crystal  space group  functional  formation energy per atom [eV atom⁻¹]  observed
triclinic CoGeF8  P-1  r2SCAN+U  -2.13  -
tetragonal BaLaMoO4  I4mm  DFT (r2SCAN)  -2.81  -
VPd2Be2  P4mm  DFT (r2SCAN)  -0.40  -
hexagonal CaAgAs  P-62m  DFT (PBE)  -0.79  -
monoclinic silver(I,III) oxide  C2/m  DFT (PBE)  -0.05  AgO (P21/c): formation enthalpy = -12 kJ/mol, or -0.063 eV per atom (at 298 K)
SrSiH6  C2/c  DFT (PBE)  -0.20  -
cubic MnHf3N4  Pm-3m  DFT (r2SCAN)  -1.64  -
orthorhombic UNiGa2  Cmcm  DFT (r2SCAN)  -0.40  -
monoclinic PtBrCl  Cm  r2SCAN+D4  -0.38  -
VNi  P4/mmm  DFT (PBE)  -0.19  -
RbAgMnI4  I-4  r2SCAN+U  -0.94  -
monoclinic Sr2BiScO6  P21/c  DFT (r2SCAN)  -2.68  -
rhombohedral lanthanum chromite  R-3  DFT (PBE)  -2.54  LaCrO3 (Pnma): formation enthalpy = -1536 kJ/mol (298.15 K, from solid-state cell emf measured at 875-1175 K)
Lu3Zn3Ge2TaO14  P321  hybrid DFT (HSE06)  -2.49  -
rhombohedral ZnMn4S5  R3m  r2SCAN+rVV10  -1.07  -
cubic Hg3Te2I2  I213  r2SCAN+D3  -0.29  -